First-principles data

compound & space group & case & method & remark & result & experiment \\
\hline
In2AlSb2As & P3m1 & - & DFT (PBEsol) & without LO-TO splitting & ω_max(Γ) 342 cm^-1 & - \\
SbBr3 & C2/m & -2.4% uniaxial strain along [100] & PBEsol+D3(BJ) & - & strain energy 1.248 meV atom⁻¹; stress along the uniaxial loading direction (positive for tension) -0.530 GPa & - \\
1T-SnSe2 & - & uniaxial [11-20] strain of +1% & GW (G0W0 from PBE) & - & computed band gap 0.7 eV & unstrained SnSe2 (P-3m1): band gap = 1.02 eV \\
GeAs2S2Te2 & Imm2 & - & PET-OMat-S (machine-learned potential) & - & enthalpy of formation 0.0 eV atom⁻¹ & - \\
K4HBr3 & P4/mmm & - & PBE0@PBE & - & computed direct gap Eg,dir 5.470 eV & - \\
NaAuRe2O8 & I-4 & - & HSE06 hybrid DFT & - & computed direct gap Eg,dir 2.609 eV & - \\
alpha-alane (AlH3) & - & - & PET-OMat-S (machine-learned potential) & - & volume per atom 9 Å³/atom & AlH3 (Pnnm): volume = 9.52 Å³/atom (293 K, diffraction) \\
Al5BN3Sb3 & Cm & at p = 3 GPa & DFT-LDA & - & computed band gap 0.0 eV & - \\
Ti3GeO8 & Cmmm & (010) in-plane biaxial strain of +2.4% & HSE06 hybrid DFT & - & computed direct gap Eg,dir 2.876 eV & - \\
HfTaV4N6 & P3m1 & (10-10) in-plane biaxial strain of -0.8% & SevenNet-0 (machine-learned potential) & - & strain energy -5.643 meV atom⁻¹; average of the two in-plane principal stresses (tension taken as positive) -0.009 GPa & - \\
Ge2BiSbTe5 & R3m & - & rev-vdW-DF2 & - & a 4.262 angstrom; c 53.68 angstrom; crystal density 6.572 g/cm3; mean nearest-neighbor separation 2.975 angstrom & - \\
perovskite KMgF3 & - & - & GW (G0W0 from PBE) & - & computed band gap 11.4 eV & - \\
AuInO2 & P63/mmc & uniaxial strain ∥ [11-20]: +2.4%, transverse dimensions constant & DFT-LDA & doubtful & density of states N(E) averaged over approximately EF ± 0.2 eV 0.070 states/eV per atom & - \\
Ga2NAs & Cm & - & DFT (PBEsol) & - & density of states N(E) averaged over approximately EF ± 0.4 eV 0.087 states/eV per atom & - \\
cubic Laves phase TaCo2 & - & - & r2SCAN meta-GGA & - & density of states N(E) averaged over approximately EF ± 0.2 eV 0.932 states/eV per atom; spin polarization near EF 15.73 %; maximum local spin moment 1.677 μ_B & - \\
La2FeAlO6 & P4/mmm & - & MACE-MPA-0 (machine-learned potential) & - & bulk modulus K 178 GPa & - \\
ScGe2SbTe5 & P3m1 & at p = 6 GPa & rev-vdW-DF2 & - & volumetric strain -10.16 % & - \\
tetragonal PbTiO3 & P4mm & - & revPBE+U & - & lowest zone-center optical phonon frequency (negative if imaginary) 90.94 cm^-1; average high-frequency dielectric constant 5.535; long-wavelength refractive index n∞ averaged over polarisation directions 2.353; double refraction (ne − no) 0.015 & electronic permittivity = 7 (300 K), refractive index = 2.668 (ceramic, at 633 nm) \\
MgZnSSe & P3m1 & lattice parameters set to CdZnSSe values & DFT-LDA & - & orientationally averaged effective hole mass (harmonic average) 0.372 m0 & - \\
AgCu4NiSn2 & Amm2 & +1% biaxial strain in the (100) plane & DFT (PBEsol) & - & longest Ni bond length in the first coordination shell 2.912 angstrom; strain perpendicular to the (100) plane -1.031 % & - \\
Hf2SnS3Se3 & - & isolated sheet, biaxial in-plane strain ε = +3% & r2SCAN meta-GGA & - & electron band mass 0.44 m0 & - \\
Lu2Sc3N5 & Immm & - & PET-OMAD-S (machine-learned potential) & - & enthalpy of formation -1.9 eV atom⁻¹ & - \\
Ta2O5 & Cm & +3% [010]/[001] shear strain & HSE06@PBE & - & computed direct gap Eg,dir 5.050 eV & unstrained Ta2O5 (Amm2): band gap = 4.0 eV (powder, diffuse reflectance) \\
PbO & Pmn21 & biaxially strained by +1.6% in the (010) plane, cell otherwise fixed & rev-vdW-DF2 & - & mean nearest-neighbor separation 2.248 angstrom; smallest first-neighbour distance of lead 2.248 angstrom; longest Pb bond length in the first coordination shell 2.389 angstrom & - \\